Within GW (G₀W₀@PBE), Li2RhGaO4 (space group P-3m1) is found to have a theoretical band gap Eg of 1.60 eV.
A 2D slab of NbZrS2Te2 (biaxial strain ε∥ = +1.2%) was studied in LDA, where its theoretical band gap Eg equals 0.00 eV.
Within revPBE, Zn3S2Se (space group Imm2) (-2% biaxial strain in the (010) plane) is found to have a theoretical band gap Eg of 1.82 eV.
Within RPBE, Ti3WSi4 (space group Pmmm) is found to have a theoretical band gap Eg of 0.00 eV.
PbPt3S4Se4 (space group P2/m) was studied in PBEsol, where its theoretical band gap Eg equals 0.00 eV.
Sc2CaHfO6 (space group R-3) (3 GPa) was studied in HSE06, where its theoretical band gap Eg equals 6.21 eV.
TlCuTiN2 (space group P-4m2) was studied in BLYP, where its theoretical band gap Eg equals 0.00 eV.
Within LDA, ScIn3O6 (space group P-3m1) ([11-20] axis strained uniaxially by +1.6%) is found to have a theoretical band gap Eg of 0.94 eV.
NaYZr2O6 (space group Fm-3m) was studied in HSE06@PBE, where its theoretical band gap Eg equals 4.34 eV.
Within HSE06@PBE, zinc-blende GaN (space group F-43m) (-2.4% biaxial strain in the (001) plane) is found to have a theoretical band gap Eg of 3.12 eV. In the lab, unstrained GaN (cubic, F-43m) shows a band gap of 3.23 eV (300 K).
La2CrO6 (space group I-42m) (fixed La2MoO6 cell) was studied in PBEsol+U (remark: doubtful), where its theoretical band gap Eg equals 2.52 eV. Measurements on unstrained La2CrO6 (C2/c) find a band gap of 2.39 eV (powder, diffuse reflectance absorption edge).
HfO2 (space group P4_2/nmc) ([100]–[001] shear strain: +3%) was studied in HSE06@PBE, where its theoretical band gap Eg equals 6.51 eV. Experiment gives unstrained HfO2 (phase not stated) a band gap of 5.65 eV (indirect).
Within HSE06@PBE, α-quartz GeO2 ((0001) in-plane biaxial strain of -1.2%) is found to have a theoretical band gap Eg of 5.08 eV. Measurements on unstrained GeO2 (hexagonal, quartz type, P3121) find a band gap of 6.6 eV.
SnO2 (space group P6_222) (6 GPa) was studied in r²SCAN, where its theoretical band gap Eg equals 2.32 eV. Experimentally, SnO2 (P42/mnm) at ambient pressure has a band gap of 3.5 eV (approximate).
Within PBEsol, TiPt3Si4 (space group Pm) ((001) in-plane biaxial strain of -1.5%) is found to have a theoretical band gap Eg of 0.00 eV.
LaTaO4 (space group I-4m2) was studied in rSCAN, where its theoretical band gap Eg equals 2.82 eV.
Within B3LYP, Co2SiWO7 (space group Cm) is found to have a theoretical band gap Eg of 3.66 eV.
Within LDA, Hf3Zr2S3Se7 (space group P3m1) is found to have a theoretical band gap Eg of 0.19 eV.
Within HSE06@PBE, Mo2SeS3 (space group P3m1) is found to have a theoretical band gap Eg of 1.27 eV. In the lab, Mo2SeS3 (alloy, P63/mmc) shows an optical gap of 1.79 eV (1 layer, photoluminescence).
Within GW (G₀W₀@PBE), In3P2As (space group P3m1) is found to have a theoretical band gap Eg of 0.67 eV.
A sheet of As2Te3 was studied in r²SCAN, where its theoretical band gap Eg equals 0.69 eV.
Ca2Cu (space group Pnma) ([100] axis strained uniaxially by +1.2%) was studied in PBE+D3(BJ), where its theoretical band gap Eg equals 0.00 eV.
BaCaMg4P4 (space group P2/m) ((100)-plane biaxial strain: +3%, cell clamped out of plane) was studied in r²SCAN, where its theoretical band gap Eg equals 1.56 eV.
SnSi3O8 (space group P2/m) (on the lattice of GeSi3O8) was studied in PBE, where its theoretical band gap Eg equals 3.58 eV.
Within PBE+D3(BJ), a 2D slab of In8Te2Se5S (εyy = +3%, other strain components zero, y in-plane and ⊥ shortest lattice vector) is found to have a theoretical band gap Eg of 1.33 eV.
Within HSE06@PBE, KLiTa2O6 (space group R3) ((0001)-plane biaxial strain: +2.4%, cell clamped out of plane) is found to have a theoretical band gap Eg of 4.57 eV.
Within rev-vdW-DF2, rock-salt LaSe (6 GPa) is found to have a theoretical band gap Eg of 0.00 eV. Experimentally, LaSe (NaCl type, Fm-3m) at ambient pressure has a band gap of 0 eV (a metal, no gap).
Within vdW-DF-C09, AuPd3In4 (space group P3m1) is found to have a theoretical band gap Eg of 0.00 eV.
SnGe2SiO8 (space group Pmmm) ([010] axis strained uniaxially by -1%) was studied in HSE06@PBE, where its theoretical band gap Eg equals 3.04 eV.
cubic SrTiO3 (space group Pm-3m) (+1.5% uniaxial strain along [111], other dimensions held) was studied in HSE06, where its theoretical band gap Eg equals 3.36 eV. Experimentally, unstrained SrTiO3 (cubic perovskite, Pm-3m) has a band gap of 3.2 eV.
Within GLLB-SC, CdHg5Te6 (space group P1) is found to have a theoretical band gap Eg of 1.09 eV.
A 2D slab of MoS2 (fixed MoSe2 cell) was studied in PBE, where its theoretical band gap Eg equals 0.77 eV.